Formula  Space group  System  Functional  Cell volume per atom [Å³ per atom]  measured
GeLi2PbSSe3  No. 8  -  r2SCAN meta-GGA  23.6  -
CuSn2  No. 15  -  HSE06 hybrid DFT  22.2  -
AgSSb  No. 12  at 4.5 GPa  DFT (PBEsol)  20.8  -
Cd5MgSe3Te3  No. 156  -  PET-MAD-S 1.6+D3(BJ) (machine-learned potential)  31.1  -
AgIn2Zr  No. 123  -  HSE06 hybrid DFT  20.8  -
AuTa3  No. 123  -  DFT (PBEsol)  17.4  AuTa3 (Pm-3n): volume = 17.78 Å³/atom (diffraction)
H5KNa2Zn  No. 71  -  PET-OMat-S (machine-learned potential)  13.3  -
Al3CoPt2  No. 123  -  HISS  13.1  -
Cu2GaSr  No. 12  -  HISS  21.3  Cu2GaSr (R-3m): volume = 20.96 Å³/atom (diffraction)
AgAlTe2  No. 156  -  LAK  28.4  AgAlTe2 (I-42d): volume = 29.31 Å³/atom (diffraction)
Ga2MgSe4  No. 166  -  PET-OMAD-S+D3(BJ) (machine-learned potential)  22.8  -
ordered Cd0.25Zn0.75Se0.5Te0.5  No. 160  -  r2SCAN+rVV10  26.7  -
CsInMo2O8  No. 164  -  DFT (PBEsol)  20.1  -
Ag2GePbSr  No. 44  -  DFT (PBEsol)  23.6  -
AlNbO6Pb2  No. 225  -  r2SCAN+rVV10  12.0  -
O4Y2Zn  No. 227  -  r2SCAN meta-GGA  14.2  -
Cd3HgTe6Zn2  No. 156  -  r2SCAN meta-GGA  33.0  -
TiTaNb2  Fm-3m  -  DFT-LDA  16.7  -
GaAl5P5As  Cm  -1% biaxial strain in the (001) plane  SCAN+rVV10  20.4  -
In5N2P2Sb  No. 160  -  HSE06 hybrid DFT  22.8  -
Br2GaI  No. 2  at 4 GPa  r2SCAN+D3(BJ)  28.7  -
ordered Ge0.125Si0.875  No. 156  -1% biaxial strain in the (10-10) plane  r2SCAN meta-GGA  20.1  -
A15 AuV3  -  -  r2SCAN+D3(BJ)  13.9  AuV3 (Pm-3m): volume = 15.57 Å³/atom (diffraction)
Pt3Si2SnTi3  No. 44  -  BEEF-vdW  18.2  -